According to PBEsol, MnFe2Al2In in I4/mmm has a total magnetic moment per atom of 0.72 Bohr magnetons per atom. At the r²SCAN+D3(BJ) level, monoclinic bismuth selenide bromide in P21/m (remark: without LO-TO splitting) shows a highest optical phonon frequency at Γ of 183 cm-1. Experiment gives BiSeBr (Pnma) a highest zone-centre phonon of 180 cm⁻¹ (film, Raman). At the SOGGA level, CdAlGaSe3Te in P1 (+1.5% biaxial strain in the (100) plane) shows a strain energy of 2.272 meV atom⁻¹ and an average in-plane stress (σ_xx + σ_yy)/2 (tensile > 0) of 0.975 GPa. According to PET-OMat-S (machine-learned potential), Mo2In3Sb in Fmm2 has an enthalpy of formation of 0.17 eV per atom.